compound, space group, system, method, remark, result, expt.
PdCo2SiO4, "Fmm2, orthorhombic", biaxially strained by -3% in the (001) plane, HSE06, -, maximum site-projected spin moment 2.616 μ_B, -
AlLiSe2, "I-42d, tetragonal", -, PBEsol, -, mass per unit volume 3.478 g cm⁻³; mean nearest-neighbour distance 2.431 angstrom; cell length a 5.851 angstrom; c-axis length 10.70 angstrom; mean Li-site bond distance (CN = 4) 2.535 angstrom, -
Co2MnGe, "Fm-3m, cubic", biaxially strained by +1% in the (111) plane, SevenNet-0 (machine-learned potential), -, mean atomic volume 11.9 Å3/atom, -
Cr4N, "Pm-3m, cubic", -, r2SCAN, "doubtful: a missing or small moment may come from starting with too little spin, or none", E_form 0.18 eV atom⁻¹, -
IrAsF6, "R-3, rhombohedral", -, PBEsol, -, low-frequency dielectric constant 14.1, -
Al2Fe3Si4, "Cmcm, orthorhombic", -, r2SCAN, -, cell length a 3.626 angstrom; b-axis length 12.12 angstrom; c-axis length 9.976 angstrom; mass per unit volume 5.057 g cm⁻³; mean nearest-neighbour distance 2.352 angstrom, "a = 3.669, b = 12.385, c = 10.147 Å (293 K, diffraction, on the paper's own axes)"
Zn7BaO8, "P3m1, trigonal", -, r2SCAN, -, mass per unit volume 5.715 g cm⁻³; mean nearest-neighbour distance 1.997 angstrom; cell length a 6.686 angstrom; c-axis length 5.426 angstrom; mean Ba-site bond distance (CN = 3) 2.393 angstrom, -
Pd4Cu3Pb, I4/mmm, -, MVS, -, electronic DOS in a window of about ±0.2 eV centered on the Fermi energy 0.308 states/eV per atom, -
Al3PtTi2, "Cmmm, orthorhombic", -, LDA (VWN), -, electronic DOS in a window of about ±0.2 eV centered on the Fermi energy 0.696 states/eV per atom, -
NbNa2CsSe4, "I-42m, tetragonal", -, LDA, -, calculated direct band gap 1.592 eV, -
Ag3Pt, "Pm-3m, cubic", -, HSE06, -, bulk modulus B_0 123 GPa, -
BaMgCu2P2, P-3m1, -1.5% biaxial strain in the (10-10) plane, HSE06, -, calculated E_gap 0.00 eV, -
Ba3GeO, "Pm-3m, cubic", -, SevenNet-0 (machine-learned potential), -, lowest zone-center optical phonon frequency (negative if imaginary) 28.14 cm⁻¹, -
α-CF4, -, at a pressure of 1.5 GPa, DSH, -, calculated E_gap 17.60 eV, -
GaMnIr2, P4/mmm, -, r2SCAN, -, elastic stiffness constant C12 127.3 GPa; elastic stiffness constant C13 202.8 GPa; elastic stiffness constant C33 313.3 GPa; elastic stiffness constant C44 137.9 GPa; maximum site-projected spin moment 3.711 μ_B; Hill-averaged Poisson ratio 0.334, -
InAu2Sb, P21/m, -, SG4, -, electronic DOS in a window of about ±0.2 eV centered on the Fermi energy 0.438 states/eV per atom, -
In2ZnRh4Fe, "P4/mmm, tetragonal", -, MACE-MPA-0 (machine-learned potential), -, mean atomic volume 15.4 Å3/atom, -
AlAuTi, "P6_3/mmc, hexagonal", "ε_biax = +1.5% in the (10-10) plane, all other strains zero", PBEsol, -, electronic DOS in a window of about ±0.2 eV centered on the Fermi energy 0.946 states/eV per atom; ΔE vs. the undeformed cell 7.112 meV atom⁻¹; average in-plane stress (tensile positive) 4.454 GPa, -
orthorhombic ZnSiN2, -, applied [100]–[010] shear of +1.8%, PBEsol, -, lowest photon energy hν with α ≥ 10 μm⁻¹ 4.790 eV; R(589 nm) 16.47 %; refractive index at 589 nm 2.366; extinction coefficient at 589 nm 0.000; refractive index at 193 nm 2.885; extinction coefficient at 193 nm 1.298, "ZnSiN2 (Pna21): refractive index = 2.179 (film, at 676.4 nm, in the basal plane, TE min guided mode, assumed to be n_x)"
Ga2Al2Co2Mn, "F222, orthorhombic", -, r2SCAN, doubtful: it includes the strain energy of another functional's geometry, energy relative to the P4mm ordering 3.047 meV atom⁻¹, -
MnK2S2, "Ibam, orthorhombic", [100] axis strained uniaxially by +0.75%, MACE-MPA-0+D3(BJ) (machine-learned potential), -, "ΔE vs. the undeformed cell 0.090 meV atom⁻¹; uniaxial stress (+ tensile, − compressive) 0.145 GPa", -
Zn4S2SeTe, Pm, -0.8% biaxial strain in the (001) plane, GW (G0W0 from r2SCAN), -, calculated direct band gap 1.892 eV, -
Cu3HfZr2, "P4/mmm, tetragonal", -, HSEsol, -, mean atomic volume 16.8 Å3/atom, -
FeCoNi4, C2/m, on the lattice of FePdNi4, PBEsol+DMFT, -, maximum long-time d-shell magnetic moment in the paramagnetic phase 2.543 μ_B; largest unscreened (instantaneous) d-shell local moment 2.768 μ_B, -
SnIn2AgAu2, "R3m, rhombohedral", -, r2SCAN, -, electronic DOS in a window of about ±0.2 eV centered on the Fermi energy 0.344 states/eV per atom, -
Ga4Te2SeS, "Pm, monoclinic", "+2% strain along the [010] axis, no transverse cell relaxation", r2SCAN+D3(BJ), -, "ΔE vs. the undeformed cell 2.816 meV atom⁻¹; uniaxial stress (+ tensile, − compressive) 1.733 GPa", -
Ag2CdGeS3Te, Cm, -, GW (G0W0 from HSE06), -, calculated direct band gap 1.440 eV, -
Cu3AsS4, "P-43m, cubic", biaxially strained by -2.4% in the (001) plane, PBEsol, -, electronic DOS in a window of about ±0.2 eV centered on the Fermi energy 0.295 states/eV per atom; ΔE vs. the undeformed cell 5.599 meV atom⁻¹; average in-plane stress (tensile positive) -2.112 GPa, -
MgZrCo2, Fm-3m, +1.5% biaxial strain in the (110) plane, PBEsol+DMFT, -, maximum long-time d-shell magnetic moment in the paramagnetic phase 0.151 μ_B; largest unscreened (instantaneous) d-shell local moment 1.402 μ_B; QP mass enhancement 1.413, -
Sc2Ge2O7, "P4_32_12, tetragonal", -, PBEsol, -, calculated direct band gap 3.970 eV, -
CuIrTi6, "Pm-3, cubic", -, SevenNet-l3i5 (machine-learned potential), -, mean atomic volume 15.6 Å3/atom, -
GaFe12Ge3, "Imm2, orthorhombic", non-spin-polarized, SOGGA, -, electronic DOS in a window of about ±0.4 eV centered on the Fermi energy 1.987 states/eV per atom, -